compound & symmetry & system & expt. & functional & remark & result \\
\hline
Bi1 Sb3 Se2 Te4 & Cm & - & - & r2SCAN+D3(BJ) & doubtful: the gap is so narrow that the bands may be inverted & effective mass of electrons 0.09 m₀ \\
As3 Ga4 P1 & Cm & - & As3 Ga4 P1 (alloy, F-43m): band gap = 1.72 eV (film, photoluminescence) & PBE & - & calculated widest gap in the density of states around EF 0.456 eV; calculated HOMO-LUMO gap 0.456 eV \\
Ga3AlP2As2 & R3m & neutral P interstitial, 32-atom cell & - & MS2 & - & largest single-site spin moment (m_max) 0.206 μ_B \\
Al2 Ti1 & Cmmm & (100) slab, slab thickness = 11.8 Å & - & PBE & - & vacuum work function 4.21 eV \\
As2 Be1 Ge1 & R3m & - & - & PBEsol & doubtful: it includes the strain energy of another functional's geometry & heat of formation -0.07 eV/atom \\
Na4MoWO8 & F-43m & - & - & WC & - & calculated energy band gap 4.52 eV \\
Mg1 O2 Zn1 & P4/mmm & - & - & r²SCAN & doubtful & frequency of the highest optical mode at Γ in the computed cell 518.7 cm-1 \\
Cd2 S5 Se4 Te1 Zn8 & Pm & - & - & LDA & - & effective mass of electrons 0.12 m₀ \\
α-NbPd3 & - & (100) slab, slab thickness = 7.8 Å & - & PBEsol & - & D(E) averaged from about 0.2 eV below to about 0.2 eV above EF 0.913 states/eV per atom \\
dicobalt germanide & Pnma & (010) slab, slab thickness = 7.6 Å & bulk Co2Ge (hexagonal, P63/mmc): band gap = 0 eV (metallic, no gap) & PBEsol & - & calculated energy band gap 0.00 eV \\
FeCo2Ni4 & R-3m & (11-20) surface, 4.9 Å film & - & PBEsol & - & vacuum work function 4.50 eV \\
B6N3As2P & P31m & - & - & PET-MAD-S 1.6 (machine-learned potential) & - & cell volume per atom 9.4 Å3/atom \\
Bi1 Sb3 Se1 Te5 & Cm & - & - & PBE & - & calculated minimum direct energy gap 0.330 eV \\
Ti2CoPtSi2 & P21/m & - & - & PBEsol & - & cell volume per atom 13.6 Å3/atom \\
cubic ZrO2 & Fm-3m & - & Young's modulus = 200 GPa (cubic, ceramic, 293 K), Poisson's ratio = 0.31 (cubic, 298 K); ZrO2 (monoclinic, P21/c): shear modulus = 96 GPa (polycrystal, 298 K); ZrO2 (phase not stated): longitudinal speed of sound = 7.02 km/s (ceramic, sample density 5.70 g/cm3), transverse speed of sound = 3660 m/s (ceramic, sample density 5.70 g/cm3) & rigid-ion Morse (force field) & - & VRH shear modulus G 161.8 GPa; Hill-averaged Young's modulus 412.1 GPa; Hill-averaged Poisson ratio 0.273; longitudinal sound speed in the polycrystalline material 9.151 km/s; transverse elastic wave velocity in the polycrystal 5.111 km/s; elastic-constant Debye temperature TD 761.5 K \\
Cr1 Li4 Mo1 O8 & Amm2 & - & - & PBEsol & - & calculated widest gap in the density of states around EF 2.781 eV; calculated HOMO-LUMO gap 2.781 eV \\
Ca1 F1 I1 & P6_3/mmc & (11-20) slab, slab thickness = 8.3 Å & - & SevenNet-0 (machine-learned potential) & - & surface energy per unit area 0.15 J m⁻² \\
tetragonal tungsten disilicide & - & (001) slab, slab thickness = 7.8 Å & - & AM05 & - & D(E) averaged from about 0.2 eV below to about 0.2 eV above EF 0.600 states/eV per atom \\
PbSnBr6 & R3 & sheet, 2 layers & - & HSEsol & doubtful & ionisation energy 7.77 eV \\
As1 Au1 Cu2 S3 Se1 & Cm & - & - & PET-OMat-S (machine-learned potential) & - & cell volume per atom 20.8 Å3/atom \\
B1 calcium telluride & - & (110) slab, slab thickness = 20.0 Å & - & revPBE & - & ionisation energy 4.19 eV \\
zinc blende indium(III) phosphide & - & (110) slab, slab thickness = 4.2 Å & surface energy = 0.86 J/m² (single crystal, (110) face, indentation bend fracture) & PET-OMat-S (machine-learned potential) & - & surface energy per unit area 0.47 J m⁻² \\
LaYTa2O8 & C2 & neutral Y-on-Ta antisite (site 1 of 2), 24-atom cell, from the pure elements & - & PBEsol & - & E_form 4.03 eV \\
As1 Bi3 Se6 & Cm & - & - & PBE+D3(BJ) & - & cell volume per atom 26.9 Å3/atom \\